Y_La in La₂Au₂Ga in P4/mbm (1 in 12) was studied in GGA-PBEsol, where its DOS within ~0.4 eV of EF equals 0.695 states/eV per atom.
The (010) surface of BaAg2VS4 in I222 (7.0 Å film) was studied in GGA-PBEsol, where its magnetic moment per atom equals 0.12 μB per atom.
Within r²SCAN, Ag substituting for Mg in CaMgIn in I4/mmm (1 in 10) is found to have a ΔE_sub of 0.09 eV.
Within MS0, Sc2ZnAl3 in R-3m is found to have a calculated energy band gap of 0.00 eV.
Fe_Si⁰ in TiFeSi in Pnma (24-atom cell, from the pure elements) was studied in HSE (remark: doubtful: it includes the strain energy of another functional's geometry), where its formation energy equals 5.00 eV.
Within HSE, a (1 1 0) slab of Sr₂OTe in Cmcm (16.2 Å film) is found to have a calculated energy band gap of 2.42 eV.
A (100) film of Fe7Ni3 (about 13 Å thick ({110} on the underlying cubic axes), with Mn for the outermost Fe) was studied in GGA-PBEsol, where its DOS within ~0.2 eV of EF equals 1.136 states/eV per atom, its spin polarization near EF equals -24.48 % and its maximum site-projected spin moment equals 3.743 μB.
An ultrathin sheet of TaSnSe₄ in C2/m (3 layers) was studied in TASK, where its calculated energy band gap equals 0.00 eV.
A (1 1 0) slab of half-Heusler lithium zinc arsenide (8.3 Å film) was studied in HISS+SOC, where its calculated energy band gap equals 1.97 eV. Experiment gives bulk LiZnAs (F-43m) a band gap of 1.5 eV (direct).
BaHg₂Ga₃ in P6/mmm was studied in GGA-PBEsol, where its lattice parameter a equals 5.953 Å, its unit-cell parameter c equals 4.576 Å, its calculated density equals 8.840 g/cm3, its average nearest-neighbor distance equals 2.957 Å and its average distance between Hg and its 6 nearest neighbours equals 2.862 Å.
Within r2SCAN+D3(BJ)-ATM, a neutral I vacancy (site 1 of 3) in CuI3 in P-1 (32-atom cell, Cu-rich) (remark: doubtful: it includes the strain energy of another functional's geometry) is found to have a formation energy of 0.40 eV.
Within r2SCAN+D3(BJ), Sc₈As₃PSe₄ in R3̄m (remark: doubtful: it includes the strain energy of another functional's geometry) is found to have a formation energy of -1.84 eV per atom.
Ge substituting for O (site 5 of 5) in β-V2O5 in P21/m (1 in 20) was studied in r²SCAN (remark: doubtful: differences from other cells or methods may come from unequal k-meshes, smearings or other settings), where its maximum site-projected spin moment equals 0.831 μB.
V_S⁰ in WSSe in Pnnm (24-atom cell) was studied in HSE06+D3(BJ), where its calculated largest gap near EF equals 0.948 eV and its calculated HOMO-LUMO energy gap ΔEHL equals 0.948 eV. Experimentally, WSSe (P3m1) has an optical gap of 1.89 eV (film, 1 layer, 4 K, reflectance contrast and photoluminescence).
P_In⁰ (next to 3 P and 1 Sb) in In₂GaPSb₂ in P3m1 (24-atom cell) was studied in HSE, where its calculated HOMO-LUMO energy gap ΔEHL equals 0.090 eV.
Within SOGGA, ZnIn₂SSe₃ in P1 is found to have a calculated largest gap near EF of 1.074 eV and a calculated HOMO-LUMO energy gap ΔEHL of 1.074 eV.
Within r2SCAN+SOC, a (1 0 1) slab of Sc₅ZrIn₄ in P4/mmm (9.7 Å film) (remark: doubtful: it includes the strain energy of another functional's geometry) is found to have a surface formation energy of 1.40 J/m².
Within OFR2, Ni_Co in delafossite PdCoO₂ (1 in 7) is found to have a DOS within ~0.4 eV of EF of 0.315 states/eV per atom, a spin polarization near EF of 23.23 %, a net μ_spin per cell of 1.535 μB and a maximum site-projected spin moment of 1.017 μB.
Within GGA-PBEsol, Ta3WMo in C2/m is found to have a DOS within ~0.2 eV of EF of 0.764 states/eV per atom, a Voigt–Reuss–Hill shear modulus of 79.93 GPa, a Hill Young's modulus EH of 216.0 GPa, a VRH Poisson's ratio of 0.351, a polycrystalline P-wave velocity of 4.613 km s⁻¹ and a vt (polycrystal) of 2.208 km s⁻¹.
Within r2SCAN+D3(BJ), Sb₁₀Se₃ in R3̄m is found to have a DOS within ~0.4 eV of EF of 0.144 states/eV per atom.
Within SevenNet-0 (machine-learned potential), CdZn₃Se₂Te₂ in P3m1 (remark: without LO-TO splitting) is found to have a highest Γ-point phonon frequency of 195 cm-1.
Within TM, a neutral Ga vacancy (site 2 of 2) in In2Ga3P5 in C2 (30-atom cell) is found to have a calculated largest gap near EF of 1.336 eV and a calculated HOMO-LUMO energy gap ΔEHL of 0.000 eV. Experiment gives Ga0.6In0.4P (alloy, F-43m) an optical gap of 1.85 eV (continuous film 3-3.5 nm thick on GaP(111), ion-implanted and annealed, light absorption edge extrapolation).
Within r2SCAN-L, an ultrathin sheet of InGa₂Te₃ is found to have a VBM depth below vacuum of 5.14 eV.
Within HSE, Ga_Al in MgLa₃Al₂ in P4/mmm (1 in 8) (remark: doubtful: it includes the strain energy of another functional's geometry) is found to have a ΔE_sub of -0.36 eV.
Within mBEEF, v_Pd⁰ (site 1 of 5) in NbPd₁₄Au in P4/mmm (32-atom cell) is found to have a DOS within ~0.4 eV of EF of 1.041 states/eV per atom.
A (112̄0) slab of AuCu₃Sn₂Bi₂ in P3m1 (8.6 Å film) was studied in r²SCAN, where its DOS within ~0.2 eV of EF equals 0.417 states/eV per atom.
Within HISS, a vanadium atom occupying a Zr lattice site in a sheet of ZrTiI₄ (1 in 6) is found to have a VBM depth below vacuum of 4.65 eV.
Within HSE, a (1 1 0) slab of CaMgAuIn in Cmc2₁ (8.2 Å film) (remark: doubtful) is found to have a DOS within ~0.2 eV of EF of 0.369 states/eV per atom.
Mg₂LaAs₂ in P3̄m1 was studied in HSE (remark: doubtful: it includes the strain energy of another functional's geometry), where its formation energy equals -1.10 eV per atom.
Within r²SCAN, a neutral Al-on-Ta antisite in Ta2CoAl3 in R-3m (24-atom cell, from the pure elements) is found to have a formation energy of 1.02 eV.
InGa₆P₇ in P1 was studied in HSE, where its calculated largest gap near EF equals 2.295 eV and its calculated HOMO-LUMO energy gap ΔEHL equals 2.295 eV.
V_Te⁰ (site 2 of 6) in Cd₂HgZn₃Te₆ in Pm (24-atom cell) was studied in r²SCAN, where its mean radial displacement of the defect's first coordination shell (positive outward) equals -0.107 Å and its largest displacement of a host atom equals 0.841 Å.